First-principles data

β-indium monoselenide / LC-ωPBE / calculated widest band gap in the vicinity of the Fermi level 5.633 eV / calculated HOMO-LUMO gap 5.633 eV [observed: band gap 1.34 eV (as the energy of the lowest free exciton, at 17 K, by optical absorption, on a single crystal)]
Hf$_{3}$PtSe$_{8}$ (No. 164) / BEEF-vdW / calculated widest band gap in the vicinity of the Fermi level 0.305 eV / calculated HOMO-LUMO gap 0.305 eV
TiSiC2 (R3m), Hf substituting for Ti (site 2 of 2), 1 in 8 / DD-RSH-CAM / calculated widest band gap in the vicinity of the Fermi level 1.550 eV / calculated HOMO-LUMO gap 1.550 eV
Mg$_{2}$Hg$_{2}$ZnS$_{5}$ (No. 8), As at the S position (As$_{S}$) (next to 2 Hg, 1 Mg and 1 Zn), sublattice concentration 1/15 / DFT (LDA) / calculated widest band gap in the vicinity of the Fermi level 0.734 eV / calculated HOMO-LUMO gap 0.000 eV
Mg$_{2}$Cd$_{4}$ZnSe$_{7}$ (No. 160), neutral missing Cd atom (v$_{Cd}$) (site 3 of 4), supercell size: 42 atoms / r2SCAN+D4 (remark: doubtful: the moment doesn't fit the electron count, so bands are partly filled on this k-mesh) / calculated widest band gap in the vicinity of the Fermi level 1.064 eV / calculated HOMO-LUMO gap 0.000 eV
CaSn$_{2}$S$_{5}$ (No. 59), neutral missing Ca atom (v$_{Ca}$), supercell size: 32 atoms / GW (G0W0 from r2SCAN) (remark: doubtful) / calculated widest band gap in the vicinity of the Fermi level 1.037 eV
TiSi$_{2}$C$_{3}$ (No. 8), Ga at the Si position (Ga$_{Si}$) (site 1 of 4), sublattice concentration 1/16 / DFT-HSE06 / calculated widest band gap in the vicinity of the Fermi level 1.324 eV / calculated HOMO-LUMO gap 0.755 eV / net spin magnetic moment per cell 1 μB / largest single-site spin moment (m$_{max}$) 0.282 μB
Mg3ZnO4 (C2/m), neutral Zn vacancy, 32-atom cell / DD-r2SCANH / calculated widest band gap in the vicinity of the Fermi level 3.638 eV / calculated HOMO-LUMO gap 1.452 eV / net spin magnetic moment per cell 2 μB / largest single-site spin moment (m$_{max}$) 0.623 μB